DFT results

GFN1-xTB (tight binding) predicts that rock-salt SiC (Fm-3m) (+3% biaxial strain in the (001) plane, other dimensions held) (remark: without LO-TO splitting) has an ω_max(Γ) of 336 cm-1. As measured, unstrained SiC (3C (zinc blende), F-43m) has a highest zone-centre phonon of 797.5 cm⁻¹ (292 K, FTIR reflectance).
DFT-PBEsol predicts that ScNbO4 (scandium orthoniobate) (P-4m2, tetragonal) (remark: without LO-TO splitting) has an ω_max(Γ) of 656 cm-1.
PET-OMAD-S (machine-learned potential) gives ordered In0.8Al0.2As0.2Sb0.8 (R3m, rhombohedral) (remark: without LO-TO splitting) an ω_max(Γ) of 309 cm-1.
PET-OMat-S (machine-learned potential) predicts that hexagonal tungsten monocarbide (+0.5% biaxial strain parallel to (0001)) (remark: without LO-TO splitting) has an ω_max(Γ) of 607 cm-1.
PET-OMat-S (machine-learned potential) gives Co3Pt2Si10 (R-3m, rhombohedral) (remark: without LO-TO splitting) an ω_max(Γ) of 389 cm-1.
MACE-MPA-0 (machine-learned potential) predicts that FeNiLi2O4 (I-4m2, tetragonal) (remark: without LO-TO splitting) has an ω_max(Γ) of 436 cm-1.
DFT-PBEsol gives B2 GaCo (remark: without LO-TO splitting) an ω_max(Γ) of 245 cm-1.
SevenNet-l3i5 (machine-learned potential) gives Hg2PF (R3m, rhombohedral) (remark: without LO-TO splitting) an ω_max(Γ) of 282 cm-1.
PET-MAD-S 1.6 (machine-learned potential) predicts that PbSi11 (Cm, monoclinic) (remark: without LO-TO splitting) has an ω_max(Γ) of 506 cm-1.
revPBE gives L10 IrV (remark: without LO-TO splitting) an ω_max(Γ) of 232 cm-1.
DFT (LDA) gives hexagonal close-packed yttrium (remark: without LO-TO splitting) an ω_max(Γ) of 152 cm-1.
PET-OMat-S (machine-learned potential) gives elemental gallium-I (remark: without LO-TO splitting) an ω_max(Γ) of 222 cm-1. As measured, it has a highest zone-centre phonon of 246 cm⁻¹ (Raman scattering).
DFT-PBEsol gives vacancy-ordered double perovskite Cs2PtCl6 (Fm-3m) (+1% uniaxial strain along [111], other dimensions held) (remark: without LO-TO splitting) an ω_max(Γ) of 333 cm-1. Experimentally, unstrained Cs2PtCl6 (Fm-3m) has a highest zone-centre phonon of 338.9 cm⁻¹ (low-temperature Raman).
MACE-MPA-0 (machine-learned potential) gives NbZr4N5 (I4/mmm, tetragonal) (remark: without LO-TO splitting) an ω_max(Γ) of 481 cm-1.
MACE-MPA-0 (machine-learned potential) predicts that GaIn2Sb3 (P3m1, trigonal) (remark: without LO-TO splitting) has an ω_max(Γ) of 191 cm-1.
DFT-PBEsol gives a sheet of Bi2SSeTe (-1.5% biaxial strain in its plane) (remark: without LO-TO splitting) an ω_max(Γ) of 239 cm-1.
DFT-PBE gives Ba2TiSnO6 (P4/mmm) (remark: without LO-TO splitting) an ω_max(Γ) of 646 cm-1.
DFT-PBEsol predicts that osbornite (titanium(III) nitride) (uniaxial [001] strain of -1.5%) (remark: without LO-TO splitting) has an ω_max(Γ) of 583 cm-1.
PET-OMAD-S+D3(BJ) (machine-learned potential) predicts that Cd6S5Se (P-4m2, tetragonal) (remark: without LO-TO splitting) has an ω_max(Γ) of 296 cm-1.
DFT-r2SCAN predicts that Pt2Al3 (P-3m1) (remark: without LO-TO splitting) has an ω_max(Γ) of 358 cm-1.
GFN1-xTB (tight binding) gives graphite (C) (P63/mmc) (+3% biaxial strain in the (0001) plane) (remark: without LO-TO splitting) an ω_max(Γ) of 1249 cm-1. As measured, unstrained C (graphite, P63/mmc) has a highest zone-centre phonon of 1588 cm⁻¹ (E1u infrared-active mode, infrared spectroscopy).
DFT-PBEsol predicts that ordered MgSe0.25Te0.75 (P-4m2, tetragonal) (remark: without LO-TO splitting) has an ω_max(Γ) of 291 cm-1.
PET-OMAD-S (machine-learned potential) gives Pb3BeS3Se (R3m, rhombohedral) (remark: without LO-TO splitting) an ω_max(Γ) of 410 cm-1.
PBE+D3(BJ) gives ordered In0.5Ga0.5S (P-6m2, hexagonal) (remark: without LO-TO splitting) an ω_max(Γ) of 331 cm-1.
DFT-PBE predicts that rock-salt SrO (Fm-3m) (remark: without LO-TO splitting) has an ω_max(Γ) of 193 cm-1. Experimentally, SrO (Fm-3m) has a highest zone-centre phonon of 224 cm⁻¹.
PET-OMat-S (machine-learned potential) predicts that ordered Ge2.5Si0.5N4 (I-4, tetragonal) (remark: without LO-TO splitting) has an ω_max(Γ) of 841 cm-1.
MACE-MPA-0 (machine-learned potential) predicts that SnPbCsCl5 (Fmmm, orthorhombic) (remark: without LO-TO splitting) has an ω_max(Γ) of 236 cm-1.
DFT-PBE predicts that hcp nickel (remark: without LO-TO splitting) has an ω_max(Γ) of 285 cm-1.
MACE-MPA-0 (machine-learned potential) predicts that Cd4Sc (I4/m, tetragonal) (remark: without LO-TO splitting) has an ω_max(Γ) of 162 cm-1.
PET-MAD-S 1.6 (machine-learned potential) gives GaIn5N3As3 (Cm, monoclinic) (remark: without LO-TO splitting) an ω_max(Γ) of 510 cm-1.
DFT-PBE predicts that PtOTe (P3m1) (remark: without LO-TO splitting) has an ω_max(Γ) of 299 cm-1.
PET-OMat-S (machine-learned potential) predicts that AuAgSr2P2 (P-6m2, hexagonal) (remark: without LO-TO splitting) has an ω_max(Γ) of 231 cm-1.